When InAl4P3As2 (Imm2) is calculated with GGA-PBEsol (remark: doubtful), the total (electronic + ionic) dielectric constant is 11.7.

When Cs2LiInCl6 (Fm-3m) is calculated with GGA-PBEsol, the total (electronic + ionic) dielectric constant is 12.0.

When rock-salt BaS is calculated with GGA-PBE, the total (electronic + ionic) dielectric constant is 15.0. As measured, it has a static permittivity of 11.3.

We ran GGA-PBEsol on Nowotny–Juza LiMgAs (remark: doubtful) and found that its total (electronic + ionic) dielectric constant is 12.4.

When ilmenite CdTiO₃ (R-3, No. 148) is calculated with GGA-PBEsol, the total (electronic + ionic) dielectric constant is 21.6. When CdTiO3 (R-3) is measured, the static permittivity is 20 (powder, along c, infrared reflectance).

When ordered Hf₀.₂₅Zr₀.₂₅Ti₀.₅O₂ (P2, No. 3) is calculated with GGA-PBEsol, the total (electronic + ionic) dielectric constant is 24.3.

When Sc₃InGa₂N₆ (P3m1, No. 156) is calculated with GGA-PBEsol (remark: doubtful), the total (electronic + ionic) dielectric constant is 13.0.

We ran GGA-PBEsol on KLiTa2O6 (C2) and found that its total (electronic + ionic) dielectric constant is 12.6.

We ran GGA-PBEsol on InGaO3 (R3c) and found that its total (electronic + ionic) dielectric constant is 14.9.

When LaSi₂NbO₈ (I-4m2, No. 119) is calculated with GGA-PBEsol, the total (electronic + ionic) dielectric constant is 17.5.

We ran GGA-PBE on HfZrO4 (I41/a) and found that its total (electronic + ionic) dielectric constant is 114.5. In the lab, Hf0.5Zr0.5O2 (ferroelectric orthorhombic, Pca21) shows a static permittivity of 40 (film, 10 nm, C-V measurement).

We ran GGA-PBEsol on BaCa₂As₂ (Cmc2₁, No. 36) (remark: doubtful) and found that its total (electronic + ionic) dielectric constant is 22.4.

We ran GGA-PBE on BiNbO₄ (P2/c, No. 13) and found that its total (electronic + ionic) dielectric constant is 62.9. In experiments on BiNbO4 (phase not stated), the static permittivity is 41.5 (ceramic, at 4.8 GHz).

We ran GGA-PBEsol on HfSnSiGeO8 (I-4m2) and found that its total (electronic + ionic) dielectric constant is 15.6.

When NaCl-type CsF is calculated with GGA-PBEsol, the total (electronic + ionic) dielectric constant is 10.0. As measured, it has a static permittivity of 8.08 (NaCl structure, 300 K, 500 Hz to 20 MHz).

When PbSiC₂ (P3m1, No. 156) is calculated with GGA-PBEsol (remark: doubtful), the total (electronic + ionic) dielectric constant is 14.9.

We ran GGA-PBEsol on Mg₃Zn₃TeSe₅ (P31m, No. 157) and found that its total (electronic + ionic) dielectric constant is 9.0.

When GaAl₂N₃ (Cm, No. 8) is calculated with GGA-PBE, the total (electronic + ionic) dielectric constant is 9.4.

We ran GGA-PBEsol on Al2InGaO6 (R3) and found that its total (electronic + ionic) dielectric constant is 12.9.

We ran DFT-LDA on KHF2 (I4/mcm) and found that its total (electronic + ionic) dielectric constant is 5.2.

When Rb2Sn2O3 (R-3m) is calculated with GGA-PBEsol (remark: doubtful), the total (electronic + ionic) dielectric constant is 10.5.

When double perovskite Ba₂ZnWO₆ is calculated with GGA-PBEsol, the total (electronic + ionic) dielectric constant is 30.7. In experiments on it, the static permittivity is 28.1 (ceramic, at 8 GHz, sintered at 1340 C).

When ordered LiTa₀.₅Nb₀.₅O₃ (R3, No. 146) is calculated with GGA-PBEsol, the total (electronic + ionic) dielectric constant is 40.8.

We ran GGA-PBEsol on α-cristobalite SiO₂ and found that its total (electronic + ionic) dielectric constant is 4.0. Measurements on it find a static permittivity of 3.81 (cristobalite, ceramic, microwave frequency).